Computed values

According to MACE-MPA-0 (machine-learned potential), CrNbN$_{2}$ [P-6m2] has a heat of formation of -0.64 eV per atom.

According to PBE, Ba2BiVO6 [P4/mmm] (remark: doubtful) has a spin polarisation near the Fermi level of 52.93 % and a maximum atom-resolved spin moment of 0.694 μ_B.

According to PET-OMat-S (machine-learned potential), tetragonal GeInGaSe4 [I-4m2, No. 119] (remark: without LO-TO splitting) has a highest-frequency Γ mode without LO–TO splitting of 210 cm-1.

According to r2SCAN+rVV10, AlGa [Pnma] (remark: doubtful) has a DOS within ~0.2 eV of E$_{F}$ of 0.307 states/eV per atom.

At the PBEsol level, HfReS$_{2}$Te$_{2}$ [Imm2] shows a DOS within ~0.4 eV of E$_{F}$ of 0.475 states/eV per atom.

According to r2SCAN, Rb$_{2}$MnNiF$_{8}$ [P2$_{1}$/c] has a maximum atom-resolved spin moment of 2.970 μ_B.

According to LDA, NaIn3 [Pm-3m] (on the lattice of NaPb3) (remark: doubtful) has an average v$_{F}$ of 10.05 10⁵ m/s.

According to SevenNet-l3i5 (machine-learned potential), Hf$_{3}$Co$_{3}$Ge$_{2}$Si [P-6] has a heat of formation of -0.70 eV per atom.

At the rVV10 level, W$_{2}$Se$_{3}$Te [Imm2] (Imm2 order with 29% unlike pairs) shows a ρ of 8.913 g/cm^3, a mean nearest-neighbor separation of 2.606 Å, a lattice parameter a of 3.413 Å, a b-axis lattice constant of 27.09 Å and a cell length c of 5.901 Å.

In experiments on unstrained AlBO3 (R-3c), the volume is 7.91 Å³/atom (diffraction). At the PET-OMat-S (machine-learned potential) level, calcite-type aluminium orthoborate (+1.5% biaxial strain in the (0001) plane) shows a mean atomic volume of 8.3 Å³/atom.

At the HSE06@PBE level, Ge3N4 [P31c] (-2.4% biaxial strain in the (0001) plane) shows a calculated band-gap energy of 4.16 eV.

According to PBEsol, MgHg$_{5}$Se$_{3}$Te$_{3}$ [P3m1] (remark: doubtful) has an elastic stiffness coefficient c$_{13}$ of 29.95 GPa, an elastic stiffness coefficient c$_{33}$ of 71.55 GPa and an elastic stiffness coefficient c$_{44}$ of 10.82 GPa.